r2SCAN+U run on KCrCl2 in I4/mcm finished: lead of parallel spins over the best other order = -65 meV per magnetic atom
DFT (r2SCAN) run on KHg2InO4 in P-1 finished: shear modulus = 20 GPa, Young's modulus = 51 GPa
r2SCAN+U run on BaMo2O4 in P-1 finished: net magnetic moment = 0.00 μB per atom
r2SCAN+U fit to orders run on Co3Fe2F15 in C2/c, transition: Néel finished: mean-field Néel temperature by the fit to orders = 548 K, Curie-Weiss temperature by the fit to orders = -566 K, magnon bandwidth by the fit to orders = 74 meV, magnon speed by the fit to orders = 22.0 km/s
DFT-PBE run on GdAg2In in Fm-3m finished: formation energy = -0.37 eV per atom
hybrid DFT (HSE06) run on K2PdP2 in Cmcm finished: formation energy = -0.62 eV per atom
vdW-DF3-opt2 run on bismuth telluroiodide (BiTeI) in P3m1 finished: formation energy = -0.35 eV per atom [experiment: formation enthalpy -82.58 kJ/mol (298 K, EMF data of Aliev and Babanly 2008)]
r2SCAN+rVV10 run on ordered InAs0.25P0.75 in Amm2 finished: density = 4.98 g/cm³, energy above competing phases = 4 meV/atom, cohesive energy = 3.39 eV/atom
DFT-PBE run on copper diphosphide (CuP2) in P21/c finished: density = 4.26 g/cm³, energy above competing phases = -23 meV/atom, cohesive energy = 3.63 eV/atom [experiment: density 4.2 g/cm³ (CuP2 type, 298 K)]
DFT (r2SCAN) run on TaW6Ge in I4/mcm finished: shear modulus = 122 GPa, Young's modulus = 318 GPa
DFT (r2SCAN) run on LiNbCo2H6 in Fm-3m, NSP calculation finished: density = 5.52 g/cm³, cohesive energy = 3.21 eV/atom, states at Fermi level = 0.44 per eV per atom
r2SCAN+U run on Ni2MnF6 in P42/mnm finished: volume = 11.8 Å³ per atom
r2SCAN with spin-orbit coupling in second variation run on LaMnRuO6 in P312 finished: orbital moment of the most magnetic atom in r2SCAN = -0.017 μB
r2SCAN+D4 run on ScSbO3 in P63mc finished: volume = 16.0 Å³ per atom
DFT-PBE run on ErOs3Si2 in Imma finished: shear modulus = 71 GPa, Young's modulus = 190 GPa
hybrid DFT (HSE06) run on Mg2CdAs2 in Pm finished: calculated band gap = 0.49 eV